* monoclinic Zn₃Mg₄O₇ [C2/m, #12]: r2SCAN+rVV10 average volume per atom 9.4 Å^3/atom
* orthorhombic Fe₂C (001) [Pnnm, #58], 5.6 Å film: PBEsol density of states within about 0.2 eV of the Fermi energy 0.887 states/eV per atom, DOS spin polarization near EF -56.82 %, largest local magnetic moment (spin contribution) 2.111 μB
* TiHfTe₃Se, nanosheet: LDA (remark: doubtful: it includes the strain energy of another functional's geometry) ΔE_mix vs. isostructural 2D HfTiSe₄ and 2D HfTiTe₄ 1.747 meV per atom
* HfNi3 [P63/mmc]: SevenNet-0 (machine-learned potential) average volume per atom 12.9 Å^3/atom
* Sc2InAlN4 [R-3m]: HSE06 calculated max. energy gap near EF 2.569 eV, calculated occupied-unoccupied gap 2.569 eV
* HfZrS4 [C2/m]: vdW-DF2 calculated minimum direct band gap 0.740 eV
* trigonal Al₃CuAg₂ [P3m1, #156], Hᵢ⁰, 24-atom cell, from the pure elements: PBE E_f 0.83 eV
* tetragonal SnNi₂LaSi (100) [I4mm, #107], 4.3 Å film: PBE mean nearest-neighbour distance 2.415 Å, film thickness (nucleus to nucleus) 3.697 Å, shortest interatomic distance 2.264 Å
* tetragonal ZnPtTi₂ (110) [P4mm, #99], 9.1 Å film: PBE specific surface energy 1.48 J m-2
* tetragonal Pd₈PI [P-4, #81], Te_P, 1 in 4: PBE substitutional energy 1.60 eV
* ScAlO3 [R3c], Zr substituting for Sc, 25% Zr: r2SCAN M_tot per cell 0.999 μB, largest local magnetic moment (spin contribution) 0.484 μB
* monoclinic GaIn₅As₆ [Cm, #8]: PET-OMat-S+D3(BJ) (machine-learned potential) lowest zone-centre optic mode frequency (negative when imaginary) 37.12 cm-1
* hexagonal PbFCl (11-20) [P6₃/mmc, #194], 8.5 Å film: PBE calculated energy gap 3.84 eV; vs observed: bulk PbFCl (P4/nmm): band gap 5.2 eV (single crystal, reflection spectroscopy)
* rhombohedral ZnCd₃TeS₃ [R3m, #160]: PBEsol bulk modulus B0 58 GPa
* tetragonal IrLaP (110) [I4₁md, #109], 8.7 Å film: optB88-vdW (remark: doubtful: it includes the strain energy of another functional's geometry) specific surface energy 1.29 J m-2
* monoclinic Ta₂PdS₃Se₃ [Cm, #8]: PBE+D3(BJ) average volume per atom 20.0 Å^3/atom
* cubic Ti [Fm-3m, #225], Hf_Ti, 1 in 27: PBEsol (remark: doubtful: it includes the strain energy of another functional's geometry) substitutional energy 0.22 eV
* monoclinic SnZrSe₄ [P2/m, #10], nanosheet, 2 layers: PBEsol vacuum work function 5.84 eV
* rhombohedral AlGaIn₃P₅ (11-20) [R3m, #160], 4.0 Å film: HSE03 EA 3.46 eV
* wurtzite BP (10-10), 5.5 Å film: WC ionisation energy 5.29 eV
* D03 GaMn₃ (110), 6.0 Å film: PBEsol (remark: not the ground state; doubtful) calculated energy gap 0.00 eV; vs observed: bulk GaMn3 (tetragonal DO22, I4/mmm): band gap 0 eV (a metal, no gap)
* hcp Ru [P63/mmc], (10-10) surface, 11.6 Å film: PBE vacuum work function 4.81 eV; vs observed: work function 4.6 eV (single crystal, (10-10) face, recommended from several methods)
* hexagonal FeCo (11-20) [P-6m2, #187], 7.3 Å film: PBE net magnetization 2.24 μB/atom
* trigonal PtSSe [P-3m1, #164]: PBE+D3(BJ) cell length a 3.672 Å, c 9.519 Å